rock-salt PuSb: calculated and measured properties

Density: calculated: DFT (PBEsol) 10.42 g/cm³; r2SCAN+rVV10 9.61 g/cm³ | experiment: 9.86 g/cm³ (fcc)
Net moment: calculated: mTASK 2.518 μB/atom; HSE12 2.535 μB/atom; DFT (r2SCAN) 2.507 μB/atom; hybrid DFT (HSE06) 2.536 μB/atom; BLYP 2.499 μB/atom; mBEEF 2.512 μB/atom; optB86b-vdW 2.499 μB/atom; DFT (LDA) 2.498 μB/atom; DFT (PBEsol) 2.507 μB/atom; LDA (VWN) 2.503 μB/atom; r2SCAN+rVV10 0 μB/atom; OFR2 2.499 μB/atom; HSE12s 2.545 μB/atom; TM 2.5 μB/atom | experiment: 0.34 μB (saturation moment per atom, single crystal, 5 K, SQUID magnetization)
Lattice constant a: calculated: DFT (PBEsol) 6.156 Å | experiment: 6.225 Å (NaCl type)